DFT results

Compound & Symmetry & Case & Method & Remark & Computed band gap [eV] & observed \\
\hline
SrPbTi$_{2}$O$_{6}$ & P4/mmm, tetragonal & - & HSE03 & - & 3.01 & Pb0.5Sr0.5TiO3 (alloy): optical gap 3.55 eV (film) \\
alpha-aluminum orthoarsenate & - & - & DFT (PBE) & - & 4.10 & - \\
ditantalum pentoxide & Cmmm, orthorhombic & (001) biaxial strain, ε = -1% & DFT (PBEsol) & - & 2.12 & unstrained Ta2O5 (phase not stated): band gap 4.2 eV (300 K) \\
Li$_{2}$MgSi$_{2}$O$_{6}$ & R-3, rhombohedral & at a pressure of 12 GPa & PBE+D3 & - & 6.66 & - \\
zinc-blende HfC & F-43m & at 8 GPa & HSE06@PBE & - & 0.76 & - \\
BiSc2N3 & Immm & - & revPBE & - & 0.49 & - \\
rutile titanium(IV) oxide & - & -3% equibiaxial strain in (001), other strain components zero & GW (G0W0 from PBE) & - & 3.28 & unstrained TiO2 (rutile, P42/mnm): band gap 3.0 eV (bulk) \\
barium ferroniobate & Amm2, orthorhombic & (001) biaxial strain, ε = -1.6% & DFT (PBE) & - & 0.00 & - \\
Cu$_{2}$TlGaS$_{4}$ & I-4, tetragonal & - & PBE0 & - & 1.56 & - \\
1T-titanium(IV) selenide & - & at a pressure of 3 GPa & GFN1-xTB (tight binding) & doubtful: it relaxed to a cell whose proportions differ from the given one's by over 8% & 0.00 & TiSe2 (1T, normal state (1x1x1), P-3m1) at ambient pressure: band gap 0.07 eV (300 K, earlier equilibrium experiments) \\
Mg$_{4}$Se$_{3}$S & Pm-3m, cubic & under +2.4% shear between [001] and [110] & GW (G0W0 from PBE) & - & 2.86 & - \\
yttrium orthoniobate & P-4m2, tetragonal & at a pressure of 2 GPa & GW (G0W0 from PBE) & - & 2.76 & YNbO4 (C2/c) at ambient pressure: optical gap 4.3 eV (luminescence excitation spectrum) \\